Computed values

compound  symmetry  expt.  functional  cell volume per atom [Å^3/atom]
GeC4F3  P1  -  r2SCAN+rVV10  11.4
actinium aluminum fluoride (AcAlF6)  R-3  -  r2SCAN+rVV10  11.9
palladium(II) oxychloride (Pd2OCl2)  I41/amd  -  r2SCAN+rVV10  19.6
intermetallic Nb4Ni3Os9  P4/mmm  -  r²SCAN  14.2
intermetallic NbRhSn  F-43m  volume = 19.21 Å³/atom (diffraction)  r2SCAN+rVV10  19.4
Cu2MoO4  C2/c  -  r2SCAN+rVV10  12.1
titanium beryllium germanide (Ti2BeGe2)  P4/mbm  -  r²SCAN  14.8
silver bismuth niobium oxide (Ag2BiNbO6)  R3  -  r²SCAN  14.1
NpRh2Ge2  I4/mmm  -  r²SCAN  17.9
Cr2S2Se2Zn  F-43m  -  r²SCAN  19.3
orthorhombic ErO3V  -  -  r2SCAN+U  11.0
titanium tantalum carbide (Ti2TaC2)  P63mc  -  r²SCAN  12.2